crystal	space group	case	functional	remark	result	expt.
GePb2	I-4m2	(100) surface, 4.7 Å film	PET-OMAD-S (machine-learned potential)	-	surface energy per unit area 0.27 J/m^2	-
K4SnSiO6	P21/m	-	DFT-r2SCAN	doubtful	effective mass of electrons 0.46 m_0	-
CaGa2	P63/mmc	(10-10) surface, 3.9 Å film	PET-OMat-S (machine-learned potential)	-	surface energy per unit area 0.88 J/m^2	-
LiC	Immm	Mg dopant on a Li site, doped with 6.25% magnesium and biaxially strained by -1.5% in the (100) plane	DFT-PBE	-	unit-cell edge length a 3.634 angstrom; unit cell dimension b 4.757 angstrom; c 5.286 angstrom; average distance from the dopant site to its 2 nearest neighbors 2.171 angstrom; volume change per atom -0.937 %	-
trigonal Te	-	-	PBE+D3(BJ)	-	unit-cell edge length a 4.296 angstrom; c 5.960 angstrom	a = 4.457, c = 5.929 Å (hexagonal (A8), 293 K)
4H-SiC	-	(10-10) surface plane, hydrogen-terminated film, 10.7 Å thick	r2SCAN+rVV10	doubtful: it includes the strain energy of another functional's geometry	excess energy per unit surface area vs. the bulk and free H2 molecules 0.161 J/m^2	-
CdIrO3	Cmcm	-	DFT-PBE	-	unit-cell edge length a 3.191 angstrom; unit cell dimension b 10.15 angstrom; c 7.280 angstrom; ρ_calc 9.931 g/cm^3; mean nearest-neighbour (NN) spacing 2.089 angstrom; mean Cd–neighbor distance (8 nearest neighbors) 2.482 angstrom	-
CrSi2-type TaGe2	-	(0001) surface plane, d_slab = 9.0 Å	r2SCAN+rVV10	-	E_vac − EF 4.43 eV	-
FeCo2Pt	C2/m	(010) surface, 6.4 Å film	DFT (LDA)	-	D(E) averaged from about 0.2 eV below to about 0.2 eV above EF 1.233 states/eV per atom; spin polarization near EF -53.77 %; maximum spin magnetic moment on a single atom 2.832 μ_B	-
CuIn2O4	Fd-3m	neutral In interstitial, 28-atom cell	DFT-r2SCAN	-	total magnetic moment per cell 1.002 μ_B; maximum spin magnetic moment on a single atom 0.422 μ_B	-
MgGeBr6	R3	ultrathin sheet, 2 ML	SevenNet-0+D3(BJ) (machine-learned potential)	-	energy of cleavage 0.15 J/m^2	-
TiVO4	P-421m	(100) surface plane, d_slab = 9.1 Å	DFT-r2SCAN	-	electron affinity χ 5.53 eV	-
Ti3Si3N8	P-6	Sb dopant on a Ti site, 1 out of 6	DFT-r2SCAN	doubtful	total magnetic moment per cell 0.002 μ_B; maximum spin magnetic moment on a single atom 0.000 μ_B	-
Mo2WO9	P-3m1	-	DFT-PBEsol	-	formation energy from the elements -2.03 eV atom⁻¹	-
BaCa3Bi4S8F4	-	ultrathin sheet	DFT-PBE	doubtful	ionization potential 5.20 eV	-
GaAs	-	(110) surface plane, d_slab = 16.0 Å	MS2	doubtful: it includes the strain energy of another functional's geometry	surface energy per unit area 0.71 J/m^2	surface energy 0.76 J/m² ((110) face, fracture surface energy)
VSe	P63/mmc	(11-20) surface, 3.6 Å film	DFT-PBE	not the ground state	surface energy per unit area 0.31 J/m^2	-
orthorhombic PtGe	-	(001) surface plane, d_slab = 6.0 Å	DFT (LDA)	-	surface energy per unit area 1.39 J/m^2	-
cubic GeTe	-	(100) surface plane, d_slab = 18.0 Å	DFT-r2SCAN	doubtful: the cells may differ in a second way, such as a distortion that only some of them made, so their differences needn't come from the stated change	computed energy gap 0.47 eV	bulk GeTe (distorted rock salt, R3m): band gap 0.6 eV
AlN	-	(10-10) surface plane, d_slab = 5.4 Å	HSEsol	-	computed energy gap 3.68 eV	bulk AlN (hexagonal, P63mc): band gap 6.28 eV (0 K)
In2Al4As3P3	P3m1	-	PET-OMat-S (machine-learned potential)	-	elastic stiffness c44 30.02 GPa; max. Γ phonon freq. (computed cell) 419.4 cm^-1; alloy formation enthalpy from the P3m1 parent compounds InAl2As3 and InAl2P3 16.63 meV/atom; ν (Hill average) 0.277; theoretical Vickers hardness (Hv, empirical model) 5.189 GPa; polycrystalline longitudinal elastic wave velocity vl 5.423 km/s	-
PtPdSe2S2	Pc	ultrathin sheet, thickness 1 layer	DFT-PBEsol	-	ionization potential 5.31 eV	-
RuCuAl4	P4/mmm	neutral Ru vacancy, 24-atom cell	optB88-vdW	-	D(E) averaged from about 0.4 eV below to about 0.4 eV above EF 0.421 states/eV per atom	-
TiNbRu2	P4/mmm	-	DFT-r2SCAN	-	D(E) averaged from about 0.2 eV below to about 0.2 eV above EF 0.690 states/eV per atom; average vF 3.699 10⁵ m/s	-